First-principles data

Task: estimate the r²SCAN result for NaMnMoN₃ in Cc.
Answer: total magnetic moment per atom 0.0 μ_B/atom

Task: estimate the r²SCAN result for FeSeS in P2₁/c.
Answer: bulk modulus B 138 GPa

Task: estimate the HSE06 result for KBiP2S6 in P21.
Answer: calculated minimum direct band gap 3.16 eV
In experiments on KBiP2S6 (P21), the band gap is 2.3 eV (powder, 295 K, UV-vis diffuse reflectance).

Q: What does r²SCAN+U+rVV10 give for Cs₂Cr₂Cl₅F in Cc?
A: The energy above the lowest-energy combination of other phases is 20 meV/atom.

Q: What does r²SCAN give for VO in Cmcm?
A: The heat of formation is -2.2 eV/atom.
Measurements on VO (cubic, Fm-3m) find a formation enthalpy of -432 kJ/mol.

Task: estimate the G0W0 from r²SCAN result for NaYSiSe4 in P21 (start: r²SCAN).
Answer: lowest direct QP gap from one-shot GW starting from r2SCAN 3.78 eV and minimum direct gap minus fundamental gap from G0W0 on top of r2SCAN 0.02 eV

Task: estimate the PBE result for Ti2Pt3 in I41/a.
Answer: calculated bandgap energy 0.0 eV

Task: estimate the r²SCAN+U result for Na₂MgFeO₄ in P2/c.
Answer: site magnetic moment (max.) 3.36 μ_B, μ0M 0.00 T and energy of the lowest non-ferromagnetic order relative to the ferromagnetic state -21 meV per magnetic atom